When Tl2MoO4 (P-3m1) is measured, the volume is 19.68 Å³/atom (350 K, diffraction).
Q: What does r2SCAN+rVV10 give for Tl2MoO4 (No. 5)?
A: The atomic volume is 19 Å^3/atom.

Task: estimate the vdW-DF3-opt2 result for Pb3GeBr8 (No. 166).
Answer: ρ 5.53 g/cm3 and decomposition energy (negative if stable) 37 meV per atom

Task: estimate the r2SCAN+rVV10 result for NaScI3 (P-6c2).
Answer: atomic volume 34 Å^3/atom

Task: estimate the PBEsol result for MgPt2Al2 (No. 164).
Answer: ρ(300 K) for 8 nm × 8 nm wire 21.6 μΩ·cm

Task: estimate the HSE06 result for Be(OH)F (Pmn21).
Answer: atomic volume 8 Å^3/atom

Task: estimate the r²SCAN result for LaPdSiH (P4/nmm).
Answer: ħω_p (r²SCAN) 4.37 eV, ρ(300 K) for 8 nm × 8 nm wire from r2SCAN 38.3 μΩ·cm, Ziman resistivity ρe-ph at T = 77 K (r²SCAN) 5.38 μΩ·cm, temperature coefficient of the phonon-limited resistivity at room temperature in r2SCAN 0.38 % per K, Drude relaxation time at room temperature (r2SCAN) 7.9 fs and electrical resistivity anisotropy ratio (max/min) 1.96

Task: estimate the r2SCAN+rVV10 result for La4Bi2S9 (No. 62).
Answer: static relative permittivity 26

Task: estimate the r2SCAN+rVV10 result for LuYC2Br2 (No. 8).
Answer: E_f -1.3 eV atom⁻¹

Task: estimate the PBEsol result for tetragonal SiS2 (I-42d).
Answer: calculated Eg (direct) 3.01 eV

Task: estimate the PBEsol result for ScAlO3 (No. 161).
Answer: ε∞ 4.23, min. optical phonon freq. (Γ point) 236 cm-1, highest Γ-point phonon frequency including LO–TO splitting 781 cm-1 and average frequency ω_avg of the polar lattice vibrations 347 cm-1

Task: estimate the r2SCAN+rVV10 result for Sr(ClO2)2 (No. 68).
Answer: wavenumber of the softest optical phonon 94 cm-1, highest Γ-point phonon frequency including LO–TO splitting 889 cm-1, total width of the hyperbolic bands 164 cm-1 and ω_min of the polar optical modes 126 cm-1

Q: What does r²SCAN give for NaHgAs (No. 129)?
A: The net spin moment is 0.0 μ_B/atom.